Calculated properties

Within GGA-PBEsol, Pd₆BBi₂ (Fm-3m) is found to have a formation energy per atom of -0.26 eV atom⁻¹.
Ba₂SrCdTe₄ (Imma) (Imma order with 46% unlike pairs) was studied in LDA (remark: doubtful: it includes the strain energy of another functional's geometry), where its formation energy per atom equals -1.35 eV atom⁻¹.
Within PET-OMat-S (machine-learned potential), UFeAl (P-62m) is found to have a formation energy per atom of -0.23 eV atom⁻¹. In experiments on it, the formation enthalpy is -74.1 kJ/mol (high-temperature calorimetry).
Within LDA, RbPbBr₃ (R-3c) (remark: doubtful: it includes the strain energy of another functional's geometry) is found to have a formation energy per atom of -1.50 eV atom⁻¹.
Within RPA@r²SCAN, BaRh3Cd2 (P6/mmm) is found to have a formation energy per atom of -0.13 eV atom⁻¹.
GaSnBi (I4mm) was studied in optB88-vdW (remark: doubtful: it includes the strain energy of another functional's geometry), where its formation energy per atom equals 0.14 eV atom⁻¹.
Within MACE-MPA-0 (machine-learned potential), Pt2Sn3 (P21/m) is found to have a formation energy per atom of -0.45 eV atom⁻¹.
ordered Mg₀.₅Zn₀.₅HfPt₂ (R-3m) was studied in MS-PBEl (remark: doubtful: it includes the strain energy of another functional's geometry), where its formation energy per atom equals -0.96 eV atom⁻¹.
MgFeO₂ (Pmmm) was studied in r²SCAN (remark: doubtful: it includes the strain energy of another functional's geometry), where its formation energy per atom equals -2.11 eV atom⁻¹.
PdB2SiO6 (R-3) was studied in GAM, where its formation energy per atom equals -1.59 eV atom⁻¹.
Cu₃SbS₄ (P-43m) was studied in HSE06 (remark: doubtful: it includes the strain energy of another functional's geometry), where its formation energy per atom equals -0.29 eV atom⁻¹. Experimentally, Cu3SbS4 (I-42m) has a formation enthalpy of -248 kJ/mol (powder, 298 K, EMF).
AuCu₄Ag₂In₂ (C2/m) was studied in GGA-PBEsol, where its formation energy per atom equals 0.00 eV atom⁻¹.
Within HSE06, VRuCoSi₃ (Pmm2) (remark: doubtful: it includes the strain energy of another functional's geometry) is found to have a formation energy per atom of -0.36 eV atom⁻¹.
Within r²SCAN+D3(BJ), PbH₃Cl (Cmc2₁) is found to have a formation energy per atom of 0.03 eV atom⁻¹.
Within HSE06, Al2TaC2 (C2/c) (remark: doubtful: it includes the strain energy of another functional's geometry) is found to have a formation energy per atom of 0.00 eV atom⁻¹.
Within LDA, Cs₂S₅ (C2/m) is found to have a formation energy per atom of -0.74 eV atom⁻¹.
Within RPA@r²SCAN, ordered Rb₀.₅K₀.₅O₃ (C2/m) is found to have a formation energy per atom of -0.69 eV atom⁻¹.
Within PET-OMAD-S (machine-learned potential), PbSnTe2 (Amm2) (remark: doubtful: it includes the strain energy of another functional's geometry) is found to have a formation energy per atom of -0.28 eV atom⁻¹.
Within r²SCAN, CaRu₄Sb₁₂ (Im-3) (remark: doubtful: it includes the strain energy of another functional's geometry) is found to have a formation energy per atom of -0.33 eV atom⁻¹.
ordered PbCdS₀.₅Te₁.₅ (C2/m) was studied in r²SCAN, where its formation energy per atom equals -0.46 eV atom⁻¹.
Within r²SCAN+rVV10, Ti₂Ir₂Co₂CdGa (P-4m2) (remark: doubtful: the run may have ended in a false, metastable or unconverged electronic or spin state) is found to have a formation energy per atom of -0.45 eV atom⁻¹.
Within LDA, MoMnAs (P4/nmm) (remark: not the ground state; doubtful: it includes the strain energy of another functional's geometry) is found to have a formation energy per atom of 0.07 eV atom⁻¹.
Within r²SCAN, Y₂CoIn₈ (P4/mmm) is found to have a formation energy per atom of -0.39 eV atom⁻¹.
Within rVV10, As₂SeOBr₂ (Pm) is found to have a formation energy per atom of -0.61 eV atom⁻¹.